First-principles data

vdW-DF2 run on potassium mercury tin sulfide K2Hg3Sn2S8 (Aea2) finished: formation energy = -0.53 eV/atom
BEEF-vdW run on monoclinic VAg3O4 finished: formation energy = -1.16 eV/atom
RPA run on FeB-type PtY, r2SCAN-optimized structure finished: formation energy = -1.32 eV/atom [experiment: formation enthalpy = -208 kJ/mol (powder, direct synthesis calorimetry at 1473 K)]
r²SCANh run on Cr2S3O12 (R-3) finished: formation energy = -1.78 eV/atom [experiment: formation enthalpy = -695.7 kcal/mol, or -1.775 eV/atom (298 K)]
revPBE+D3 run on barium magnesium tantalum oxide Ba3MgTa2O9 (P-3m1) finished: formation energy = -3.02 eV/atom
HSEsol run on francisite (BiCu3O8Se2Cl) finished: formation energy = -0.92 eV/atom
revTPSS run on delafossite PdCoO2 finished: formation energy = -0.85 eV/atom
rev-vdW-DF2 run on sulvanite Cu3VS4 (P-43m) finished: formation energy = -0.63 eV/atom
r²SCAN+D4 run on bismuth iron oxide Bi2Fe4O9 (Pbam) finished: formation energy = -1.59 eV/atom
r²SCAN run on B2 OsTi finished: formation energy = -0.81 eV/atom
r²SCAN+D4 run on cesium yttrium cadmium selenide CsYCdSe3 (Cmcm) finished: formation energy = -1.60 eV/atom
r²SCAN run on α-NbO2 (I41/a) finished: formation energy = -2.80 eV/atom [experiment: formation enthalpy = -796 kJ/mol (298 K, thermochemical tables)]